{"formula": "ZrO2", "case": "film, in (100) orientation,, with a thickness of about 10 Å", "xc": "DFT (PBEsol)", "cell parameter a [Å]": 3.579, "unit-cell parameter b [Å]": 5.051, "avg. NN distance r_NN [Å]": 2.028, "z_max − z_min of the atomic positions [Å]": 9.788}
{"formula": "CaMnSi", "sg": "P4/nmm", "xc": "DFT (PBEsol)", "mean density of states in a window of roughly ±0.4 eV centred on E_F [states/eV per atom]": 0.743, "spin polarization near the Fermi level [%]": -13.75, "highest spin moment of any atom [μB]": 1.867, "experiment": "ordered moment = 3.3 μB (for Mn, roughly, by neutron diffraction)"}
{"formula": "strontiofluorite (SrF2)", "case": "(110) slab, film thickness 10.2 Å", "xc": "DFT (r2SCAN)", "electron affinity [eV]": 0.51}
{"formula": "IrAgSi2", "sg": "Pmn21", "case": "neutral Si interstitial, 32-atom cell, from the pure elements", "xc": "DFT (r2SCAN)", "remark": "doubtful: it includes the strain energy of another functional's geometry", "energy of formation [eV]": 1.53}
{"formula": "SnSi2Ge3", "sg": "P3m1", "xc": "PET-OMAD-S (machine-learned potential)", "elastic stiffness c44 [GPa]": 30.98}
{"formula": "YScGaN3", "sg": "P3m1", "case": "Ge dopant on a N site (Ge(N)) (next to 3 Ga and 3 Sc), sublattice concentration 1/12", "xc": "DFT (PBE)", "calculated energy gap between occupied and unoccupied states [eV]": 0.000}
{"formula": "TiCrTa2O8", "sg": "Imm2", "xc": "DFT (PBEsol)", "volume [A^3/atom]": 10.9}
{"formula": "VSiC2", "sg": "R3m", "case": "(11-20) slab, film thickness 9.3 Å", "xc": "DFT (PBEsol)", "avg. NN distance r_NN [Å]": 1.864, "film thickness measured between the outermost atomic centers [Å]": 7.784, "shortest interatomic contact [Å]": 1.800}